First-principles data

Q: What does DFT (PBE) give for ordered W0.5Mo0.5O3 (P4cc) (remark: doubtful: it includes the strain energy of another functional's geometry)?
A: The formation energy is -2.0 eV per atom.

Task: estimate the MEAM (force field) result for Cr (Im-3m).
Answer: longitudinal speed of sound in a polycrystal 7.032 km/s, transverse speed of sound in a polycrystal 4.149 km/s and elastic Debye temperature 598.5 K
When it is measured, the longitudinal speed of sound is 6608 m/s (293 K), the transverse speed of sound is 4.005 km/s (polycrystal, 293 K) and the Debye temperature is 630 K (bcc).

Task: estimate the r2SCAN+D3(BJ) result for rock-salt InTe.
Answer: density of states within about 0.2 eV of the Fermi level 0.460 states/eV per atom and mean Fermi velocity 9.870 10⁵ m/s

Q: What does DFT (PBE) give for Na2Bi2O3Se (Imm2)?
A: The formation energy is -1.1 eV per atom.

Task: estimate the DFT (PBE) result for KNbO3 (Pm-3m).
Answer: volume 13 Å³ per atom
As measured, KNbO3 (P4mm) has a volume of 12.98 Å³/atom (diffraction).

Task: estimate the DFT (PBEsol) result for Si3C2Ge (Imm2).
Answer: formation energy 0.1 eV per atom

Q: What does vdW-DF-cx give for α-PbO (P4/nmm) (+0.75% biaxial strain in the (001) plane) (remark: doubtful)?
A: The hole mass (harmonic mean over directions) is 2.559 m_e.

Task: estimate the DFT (PBE) result for TaNbCN (R3m).
Answer: density of states within about 0.2 eV of the Fermi level 0.292 states/eV per atom and mean Fermi velocity 7.681 10⁵ m/s

Task: estimate the DFT (LDA) result for β-MoB2 (R-3m).
Answer: computed band gap 0.0 eV
In experiments on MoB2 (hexagonal, P6/mmm), the band gap is 0 eV (metallic, no gap).

Q: What does PBE+D3(BJ) give for 1T-PtSe2 (P-3m1) (+2.4% biaxial strain in the (0001) plane, other dimensions held)?
A: The mean distance to the nearest neighbour is 2.553 Å, the shortest distance from Pt to its first shell of neighbours is 2.553 Å and the longest distance from Pt to its first shell of neighbours is 2.553 Å.

Task: estimate the PBEsol+U result for Ca2LaFeO6 (R-3) (on the lattice of Sr2LaFeO6).
Answer: largest spin moment on one atom 2.941 μB

Task: estimate the r2SCAN+rVV10 result for RuRhCo2 (Cmmm) (+0.8% biaxial strain in the (001) plane).
Answer: magnetic moment 1.6 μB per atom

Task: estimate the rev-vdW-DF2 result for Mg3GeO4 (Cm) (+3% biaxial strain in the (010) plane).
Answer: computed band gap 1.9 eV

Q: What does DFT (LDA) give for Pb2ZrSnO6 (R3m)?
A: The hole mass (harmonic mean over directions) is 0.811 m_e.

Q: What does PBE+D3 give for LaOCl (P4/nmm)?
A: The computed smallest direct gap is 4.038 eV.

Q: What does DFT (PBE) give for SnZn6SeTe6 (Cm)?
A: The volume is 29 Å³ per atom.